- TiRh2 (Cmmm), +1% biaxial strain in the (001) plane: HISS volume 14.1 Å3/atom
- ordered MgS₀.₂₅Se₀.₂₅Te₀.₅ (Cm): r2SCAN meta-GGA volume 28.8 Å3/atom
- magnesium metasilicate post-perovskite, +2% axial strain in the [010] direction: SCAN+rVV10 volume 8.2 Å3/atom [measured: unstrained MgSiO3 (Pbca): volume 10.41 Å³/atom (diffraction)]
- BeCd₂ZnS₄ (R3m): SOGGA volume 20.4 Å3/atom
- Hg₃PClI₂ (Pm): DFT (PBEsol) volume 31.7 Å3/atom
- LiYS₂ (P4/mmm): PET-OMat-S (machine-learned potential) volume 20.4 Å3/atom
- ordered Cd₀.₇₅Hg₀.₂₅Te (Amm2): PET-MAD-S 1.6 (machine-learned potential) volume 37.2 Å3/atom
- Hf₄AgSnN₂ (P6̄m2): r2SCAN meta-GGA volume 16.3 Å3/atom
- Cs2HgSnS4 (C2): r2SCAN meta-GGA volume 32.9 Å3/atom
- ordered Zn₀.₅Cd₀.₅Se (P4̄m2): DFT (PBEsol) volume 25.1 Å3/atom
- Cd₂Mg₅O₇ (R3m): MACE-MPA-0+D3(BJ) (machine-learned potential) volume 13.1 Å3/atom
- CaAu₅ (F4̄3m): HISS+SOC volume 19.6 Å3/atom
- RuCu (P4/mmm): DFT-LDA volume 12.3 Å3/atom
- Zr4AlSiN2 (P-6m2): r2SCAN meta-GGA volume 15.9 Å3/atom
- Ti4Mo3Pt (Pmmm): MACE-MPA-0 (machine-learned potential) volume 15.7 Å3/atom
- B₄PAsSb₂ (Pmm2): DFT (PBEsol) volume 15.0 Å3/atom
- Pb3GeO4 (I4mm): r2SCAN meta-GGA volume 19.2 Å3/atom
- MgTiPtCu (F4̄3m): HSE06 hybrid DFT volume 15.1 Å3/atom
- Mo3W2Ru (P4/mmm): TPSS volume 15.4 Å3/atom
- Cd3Se2Te (P3m1), -1.5% biaxial strain in the (0001) plane: bond-order (force field) volume 29.0 Å3/atom
- Li₂SiS₃ (Cmc2₁), 4 GPa: PET-OMAD-S+D3(BJ) (machine-learned potential) volume 17.0 Å3/atom
- K₆Hg₃O (C2/m), 1 GPa: DFT (PBEsol) volume 33.5 Å3/atom
- rock-salt BaO (Fm-3m): DFT (PBEsol) volume 20.7 Å3/atom
- ZrMo2O8 (Pmn21), -1% uniaxial strain along [010]: r2SCAN meta-GGA volume 18.1 Å3/atom [measured: unstrained ZrMo2O8 (Pmn21): volume 17.87 Å³/atom (diffraction)]